Computed values

Calculations on O₁₂Rb₂Se₄Zn₃ in P2₁/c with AM05 yield a calculated VBM–CBM gap of 4.2 eV.
Calculations on lead manganese oxide (Pb₂MnO₄) in P-42₁c (at the r2SCAN+U geometry) with B3LYP yield a calculated min. direct gap of 3.18 eV.
With OFR2, we obtain for rocksalt NU a magnetic moment of 0.6 μ_B/atom.
With vdW-DF3-opt2, we obtain for B32 InLi an average volume per atom of 20 Å^3/atom. In experiments on it, the volume is 19.53 Å³/atom (diffraction).